When Tl$_{4}$SbPBi$_{2}$ [I$\bar{4}$, #82] is calculated with MACE-MPA-0 (machine-learned potential), the wavenumber of the lowest-lying optical phonon at the Brillouin zone centre (negative if imaginary) is 15.51 cm-1. We ran r²SCAN on SrBi2ZrO6 [R3] (at 6 GPa) and found that its wavenumber of the lowest-lying optical phonon at the Brillouin zone centre (negative if imaginary) is 89.77 cm-1, its mean electronic dielectric constant ε$_{∞}$ is 5.346, its mean long-wavelength refractive index is 2.312 and its Δn (n$_{e}$ − n$_{o}$) is -0.096. We ran r2SCAN+D4 on BaCa$_{2}$SiO$_{5}$ [P$\bar{4}$2m, #111] and found that its static dielectric constant is 29.4. We ran rev-vdW-DF2 on PtSnTe3S [P3m1] (+0.5% uniaxial strain along [11-20]) and found that its DOS near E$_{F}$ (about ±0.2 eV) is 0.499 states/eV per atom, its E$_{strain}$ is 0.111 meV atom⁻¹ and its applied uniaxial stress (σ > 0 for tension) is 0.278 GPa. We ran PET-OMAD-S (machine-learned potential) on ordered Sc$_{0.5}$Al$_{0.5}$N [P3m1, #156] ((0001)-plane biaxial strain: -0.8%) and found that its cell volume per atom is 12.2 Å³ per atom. We ran HSE06 on Ba$_{2}$LaSbO$_{6}$ [Fm$\bar{3}$m, #225] (in the Ba$_{2}$YSbO$_{6}$ lattice) and found that its calculated band gap is 6.09 eV. We ran vdW-DF-C09 on ordered InSe$_{0.75}$S$_{0.25}$ [Pm, #6] and found that its formation enthalpy is -0.54 eV per atom. We ran SevenNet-0 (machine-learned potential) on KSr$_{3}$Zn$_{2}$ [P4mm, #99] and found that its wavenumber of the lowest-lying optical phonon at the Brillouin zone centre (negative if imaginary) is 21.72 cm-1. When ZrTi$_{2}$PtO [I4/mcm, #140] is calculated with r²SCAN, the room-temperature resistivity is 56.3 uOhm cm. We ran r²SCAN on Sc$_{5}$C$_{3}$N [P6$_{3}$mc, #186] (shear strain of +4.5% between the [0001] and [1$\bar{1}$00] directions) (remark: without LO-TO splitting) and found that its maximum zone-center phonon frequency (no LO-TO splitting) is 701 cm-1. When YNiHgGe$_{2}$ [I$\bar{4}$m2, #119] ((001)-plane biaxial strain: +0.75%) is calculated with MACE-MPA-0 (machine-learned potential), the E$_{strain}$ is 0.723 meV atom⁻¹ and the average in-plane normal stress (+ tensile, − compressive) is 0.787 GPa. We ran r²SCAN on strontium peroxide [Cmcm, #63] ((001)-plane biaxial strain: +2%) and found that its cell volume per atom is 18.0 Å³ per atom. Measurements on unstrained SrO2 (I4/mmm) find a volume of 13.76 Å³/atom (diffraction). We ran PBEsol on Li$_{4}$BaBi$_{2}$ [R$\bar{3}$m, #166] and found that its theoretical density is 5.485 g/cc, its average nearest-neighbor distance is 2.940 Å, its a-axis lattice constant is 4.821 Å, its c-axis length is 26.31 Å and its average nearest-neighbor distance at the 7-coordinate Bi site is 2.934 Å. We ran HSE06+BSE on ordered Sr$_{0.5}$Ca$_{0.5}$S [R$\bar{3}$m, #166] and found that its refractive index at 589 nm including excitonic effects is 2.388. When Cs$_{2}$TaNbO$_{6}$ [Imm2, #44] is calculated with HISS, the calculated band gap is 6.16 eV. We ran MACE-MPA-0+D3(BJ) (machine-learned potential) on Zr$_{2}$TaNb$_{5}$Se$_{12}$ [P1, #1] and found that its bulk modulus B$_{0}$ is 51 GPa.